DFT results

At the r2SCAN+rVV10 level, cubic Fe4LaCe (No. 216) (remark: doubtful) shows a net magnetic moment of 1.13 μB per atom.
At the GGA-PBEsol level, hexagonal Sn2Mn3V3 (No. 187) shows a net magnetic moment of 0.45 μB per atom.
According to r2SCAN+rVV10, tetragonal Ga2FeTe4 (No. 111) (at 1.5 GPa) has a net magnetic moment of 0.00 μB per atom.
At the r²SCAN level, cubic perovskite MnRbF3 (+1.6% biaxial strain in the (001) plane) shows a net magnetic moment of 0.00 μB per atom.
According to GGA-PBE, orthorhombic PtCo3Fe4 (No. 65) (+2% uniaxial strain along [010]) has a net magnetic moment of 2.13 μB per atom.
At the GGA-PBE level, DyOCl (Cmme) shows a net magnetic moment of 0.00 μB per atom. Experiment gives DyOCl (tetragonal PbFCl-type, P4/nmm) a saturation moment per atom of 3.067 μB (single crystal, in a saturating field, along a, 2 K, magnetometry).
According to GGA-PBEsol, ZrTiV2O8 (C222) (-0.5% uniaxial strain along [100]) has a net magnetic moment of 0.16 μB per atom.
According to r²SCAN, tetragonal Ru2SrPbO6 (No. 99) has a net magnetic moment of 0.42 μB per atom.
At the GGA-PBE level, cubic perovskite RuBaO3 (+2.25% shear strain between [110] and [001]) shows a net magnetic moment of 0.42 μB per atom. Measurements on unstrained RuBaO3 (3C cubic perovskite, Pm-3m) find a saturation moment per atom of 0.16 μB.
According to GGA-PBE, monoclinic FeMnAs2O6 (No. 8) has a net magnetic moment of 0.85 μB per atom.
At the r²SCAN level, monoclinic Mn3CoCu2O8 (No. 13) shows a net magnetic moment of 0.71 μB per atom.
According to GGA-PBE, hexagonal MnRb5Si2 (No. 194) has a net magnetic moment of 0.00 μB per atom.
At the r²SCAN level, cubic Ni3Cr4YO12 (No. 204) shows a net magnetic moment of 0.75 μB per atom.
According to GGA-PBEsol, trigonal NiCoRu2 (No. 156) has a net magnetic moment of 0.49 μB per atom.
At the GGA-PBE level, Sc3FeSi3 (Pnma) shows a net magnetic moment of 0.00 μB per atom.
At the GGA-PBEsol level, orthorhombic NiPtCoFe (No. 47) shows a net magnetic moment of 1.39 μB per atom. Experiment gives NiPtCoFe (alloy, Fm-3m) a saturation moment per atom of 1.452 μB (50 K, isothermal magnetization).
At the WC level, orthorhombic FeNi3 (No. 59) (+2% biaxial strain in the (001) plane) shows a net magnetic moment of 1.19 μB per atom. When unstrained FeNi3 (Cu3Au type, Pm-3m) is measured, the saturation moment per atom is 1.2 μB (ordered, approximate).
According to PBE+U, rhombohedral BiCr3Ag2O8 (No. 166) has a net magnetic moment of 0.56 μB per atom.
At the RPBE level, trigonal V2SSe2 (No. 164) (at 4 GPa) shows a net magnetic moment of 0.00 μB per atom.
According to LDA, monoclinic Cd3CoO4 (No. 6) has a net magnetic moment of 0.00 μB per atom.
According to PBE+U, tetragonal Au2Eu5Sb (No. 140) has a net magnetic moment of 4.61 μB per atom.
According to r2SCAN+rVV10, rhombohedral FeMgO3 (No. 148) has a net magnetic moment of 0.40 μB per atom.
According to BLYP, rhombohedral CrY2CaO6 (No. 148) (-3% biaxial strain in the (0001) plane) has a net magnetic moment of 0.20 μB per atom.
According to LDA (VWN), hexagonal VRbCl3 (No. 194) has a net magnetic moment of 0.48 μB per atom.
According to LDA, PdNi (P-6m2) (+0.75% biaxial strain in the (10-10) plane) has a net magnetic moment of 0.51 μB per atom.
According to LDA, orthorhombic NiCoFeMn (No. 65) (at 1.5 GPa) (remark: doubtful) has a net magnetic moment of 0.49 μB per atom. Experiment gives NiCoFeMn (fcc, Fm-3m) at ambient pressure a saturation moment per atom of 0.19 μB (as-cast, not at 0 K).
According to GGA-PBEsol, tetragonal NiCoFe (No. 107) has a net magnetic moment of 1.58 μB per atom. As measured, Fe0.333Co0.333Ni0.333 (alloy, Fm-3m) has a saturation moment per atom of 1.702 μB (5 K, SQUID magnetometry).
According to r²SCAN, monoclinic CrLiS2 (No. 12) (-0.5% uniaxial strain along [001]) has a net magnetic moment of 0.00 μB per atom.
According to PBE+U, orthorhombic FeSrB3O7 (No. 67) has a net magnetic moment of 0.00 μB per atom.
At the PBE+U level, hexagonal VBe4NaO7 (No. 186) shows a net magnetic moment of 0.00 μB per atom.
At the GGA-PBE level, cubic FeCl3 (No. 221) (at 4 GPa) shows a net magnetic moment of 0.00 μB per atom.
According to GGA-PBEsol, rhombohedral Co3Mn (No. 166) (-1% biaxial strain in the (0001) plane) has a net magnetic moment of 1.96 μB per atom. In experiments on unstrained Co0.75Mn0.25 (alloy, Fm-3m), the saturation moment per atom is 0.5 μB (magnetisation).